First-principles data

r2SCAN+rVV10 run on SbPS4 (antimony thiophosphate) (#11) finished: cell volume per atom = 24.9 Å³/atom [observed: SbPS4 (P-1): volume = 25.58 Å³/atom (293 K, diffraction)]
r²SCAN run on CaMo6Se4S4 (P1) finished: cell volume per atom = 20.1 Å³/atom
r²SCAN run on Ba3IrN3 (P63/m) finished: cell volume per atom = 22.8 Å³/atom
r²SCAN run on Y4W2Ge3C3 (#15) finished: cell volume per atom = 17.1 Å³/atom
r2SCAN+rVV10 run on SrSnBr4 (P2/m) finished: cell volume per atom = 35.2 Å³/atom
r²SCAN run on LuAc2SbO7 (#74) finished: cell volume per atom = 15.2 Å³/atom
r²SCAN run on Mn4AlSiC2 (#187) finished: cell volume per atom = 10.8 Å³/atom
r2SCAN+rVV10 run on RbDyMgTe3 (#63) finished: cell volume per atom = 35.1 Å³/atom
r²SCAN run on Y2Ni4RuGe3 (P-4m2) finished: cell volume per atom = 15.8 Å³/atom
r²SCAN run on Li2Ag2MgF6 (#12) finished: cell volume per atom = 11.8 Å³/atom
r²SCAN run on La2Si (#12) finished: cell volume per atom = 30.4 Å³/atom
r²SCAN run on Sc2V2Ge2C (#139) finished: cell volume per atom = 15.8 Å³/atom
r2SCAN+rVV10 run on Rb2AuF (#62) finished: cell volume per atom = 30.5 Å³/atom
r²SCAN run on Sc2NiRh (#123) finished: cell volume per atom = 16.1 Å³/atom
r2SCAN+rVV10 run on BaCuCl3 (#14) finished: cell volume per atom = 25.5 Å³/atom
r2SCAN+rVV10 run on SrCaBi3 (#52) finished: cell volume per atom = 33.2 Å³/atom